DFT results

| crystal | space group | lab value | method | remark | atomic volume [Å^3/atom] |
|---|---|---|---|---|---|
| Fe2PdMn6 | C2/m | - | r²SCAN | not the ground state; doubtful | 14 |
| Cs2F8MgTl2Zn | Amm2 | - | SevenNet-l3i5+D3(BJ) (machine-learned potential) | - | 18 |
| Al2Ni2Zn | P-3m1 | - | r²SCAN | - | 14 |
| Ba3SeSrTe3 | Amm2 | - | PET-OMAD-S (machine-learned potential) | - | 39 |
| AgCuMnS4Si | I-4 | - | BEEF-vdW | - | 21 |
| Cu2GaO4Y | Imm2 | - | PBEsol | - | 13 |
| As2BIn3Sb2 | Cmm2 | - | PBEsol | - | 27 |
| La4SSeTe2 | P2/m | - | PET-OMAD-S (machine-learned potential) | - | 29 |
| BiRu4Y3 | C2/m | - | r²SCAN | - | 19 |
| AlB2Ga5In2P10 | Cm | - | PBEsol | - | 19 |
| Cl6NbRb2 | Fm-3m | - | PET-OMAD-S (machine-learned potential) | - | 27 |
| As2BaIrNi | I-4m2 | - | MACE-MPA-0 (machine-learned potential) | - | 21 |
| Hf3S5Se5Zr2 | Cm | - | rev-vdW-DF2 | - | 24 |
| AlHfPt6 | P4/mmm | - | PBEsol | - | 15 |
| Br4K2Sn | C2/m | - | r2SCAN+D3(BJ)-ATM | - | 34 |
| Hg4MgSe4Te | I-4m2 | - | PBEsol | - | 29 |
| AsNaSr | F-43m | AsNaSr (P-62m): volume 27.04 Å³/atom (diffraction) | SOGGA | - | 30 |
| BaSrLaFeO6 | F-43m | - | MACE-MPA-0 (machine-learned potential) | not the ground state | 15 |
| BaFPRu | P4/nmm | - | PET-MAD-S 1.6 (machine-learned potential) | - | 20 |
| BeMnTe2 | Cm | - | PBEsol | not the ground state | 26 |
| HNaSb2Sr3 | Immm | - | r²SCAN | - | 30 |
| Ag3Sn | Cmcm | Ag3Sn (Pmmn): volume 18.49 Å³/atom (diffraction) | HSE12s | - | 20 |
| Al8IrPt4Rh | P2/m | - | HSEsol | - | 15 |
| TiCoPt2Al2 | Pm | - | PBEsol | - | 14 |
| LaPd4Sn6 | I-42m | - | MACE-MPA-0 (machine-learned potential) | - | 23 |
| HgSeTe4Zn4 | Cm | - | PET-OMat-S (machine-learned potential) | - | 30 |
| CaCs2S2Se2Zn2 | C2/m | - | PBE0 | - | 29 |
| Nb2Pt2S4Te3Se | P1 | - | rev-vdW-DF2 | doubtful: it relaxed to a cell whose proportions differ from the given one's by over 8% | 22 |
| TiHfZr7 | P-6m2 | - | AM05 | - | 22 |
| DyAgCu3Au | Cm | - | r²SCAN | - | 16 |
| Ta4NbGe3 | I4/mcm | - | PBEsol | - | 16 |
| CuH2K | I-42d | - | r²SCAN | - | 13 |